| crystal | symmetry | case | lab value | functional | remark | computed energy band gap [eV] |
|---|---|---|---|---|---|---|
| RuIr2Ag | P3m1 | - | - | DFT (LDA) | - | 0.00 |
| Si2STe2Se | Cm | - | - | evGW0@r2SCAN | - | 2.49 |
| Ti2Si2TeSe | P4mm | on the lattice of Zr2Si2TeSe | - | DFT-HSE06 | - | 0.00 |
| Al2GaN3 | P-3m1 | at 2 GPa | Al2GaN3 (alloy, P63mc): band gap 4.87 eV (film, optical transmittance and reflectance) | MS2 | - | 3.34 |
| InAl3P2Bi2 | Amm2 | - | - | DFT-r2SCAN | - | 0.20 |
| Be2Hg2STe3 | Pmm2 | -3% biaxial strain in the (001) plane | - | DFT-PBEsol | doubtful: the gap is so narrow that the bands may be crossed or inverted | 0.08 |
| scheelite-type lutetium orthovanadate | - | +1% biaxial strain in the (110) plane, other dimensions held | unstrained LuVO4 (I41/amd): band gap 3.76 eV (optical absorption) | DFT-r2SCAN | - | 2.91 |
| Heusler AlRu2Ta | Fm-3m | - | - | HSE12s | doubtful | 0.46 |
| ordered Ti0.75Hf0.25 | P6_3/mmc | - | - | HISS | - | 0.00 |
| cadmium metaarsenate | P-31m | - | - | DFT-HSE06 | - | 4.15 |
| TiLaO | P4/nmm | - | - | PBEsol+SOC | - | 0.00 |
| BeHgZnTe3 | Imm2 | - | - | GLLB-SC | - | 1.44 |
| ferroelectric lithium tantalate | - | +4.5% biaxial strain in the (0001) plane | unstrained LiTaO3 (R3c): band gap 4.7 eV | DFT-r2SCAN | - | 4.11 |
| YBa2SbO6 | Fm-3m | on the lattice of Ba2ScSbO6 | - | evGW@r2SCAN | - | 7.08 |
| La2SeO5 | Aem2 | - | - | DFT (LDA) | - | 3.39 |
| Au2KCs3P2 | Pm | - | - | DFT-HSE06 | - | 1.40 |
| MnTi3 | Immm | at 4.5 GPa | - | DFT-HSE06 | - | 0.00 |
| zinc-blende indium antimonide | F-43m | +2.4% uniaxial strain along [110] | unstrained InSb (zinc blende, F-43m): band gap 0.23 eV (literature experimental data extrapolated to 0 K) | SCAN | doubtful: the gap is so narrow that the bands may be crossed or inverted | 0.02 |
| Ru2Ni2SrBaGe4 | C222 | - | - | DFT-HSE06 | - | 0.00 |
| Al2Ga5P3Sb4 | R3m | at 3 GPa | - | DFT-HSE06 | - | 0.23 |
| Zn5SSe3Te | R3m | - | - | B1WC | - | 1.27 |
| ScBiOS2 | Ima2 | - | - | DFT-r2SCAN | - | 1.47 |
| GaTiSi | Cmcm | +2.4% biaxial strain in the (001) plane | - | DFT-r2SCAN | - | 0.00 |
| Mg3SnTe4 | R-3m | - | - | DFT (LDA) | - | 0.00 |